Simulation summary

According to r²SCAN, tetragonal TiPbO$_{3}$ (+1% isotropic strain within the (100) plane) (remark: doubtful: two programs disagree under PBEsol) has a lattice parameter c of 4.531 angstrom. As measured, unstrained TiPbO3 (P4mm) has a = 3.904, c = 4.157 Å (295 K, experimental ambient value quoted from Joseph et al.).
At the TM level, O1-NiO$_{2}$ shows a calculated band gap of 1.19 eV.
According to rVV10, TiZrS$_{4}$ (P2/m) has a lowest q = 0 optical phonon frequency ν$_{opt}$ (minus sign if imaginary) of -77.29 1/cm.
According to PBEsol, HgCu$_{2}$GeSe$_{2}$Te$_{2}$ (Fmm2) has a Debye temperature (elastic) of 205.2 K.
At the PBEsol level, ZnMg$_{3}$O$_{4}$ (R-3m) (uniaxial strain ε = -0.8% along [1-100]) shows a strain energy per atom of 0.586 meV atom⁻¹ and a σ$_{uniaxial}$ (tensile > 0) of -2.274 GPa.
According to PBEsol, Zn$_{2}$MgSrBa$_{2}$Se$_{6}$ (C2/m) has a static dielectric constant κ of 12.8.
At the r²SCAN level, Zn$_{3}$TeS$_{2}$ (I2$_{1}$2$_{1}$2$_{1}$) (+3% isotropic strain within the (001) plane) shows a strain energy per atom of 12.88 meV atom⁻¹ and an average in-plane normal stress (+ tensile, − compressive) of 3.268 GPa.
At the r2SCAN+rVV10 level, Co$_{3}$Ti$_{2}$Lu (P4/mmm) shows a magnetization M of 0.36 μ_B/atom.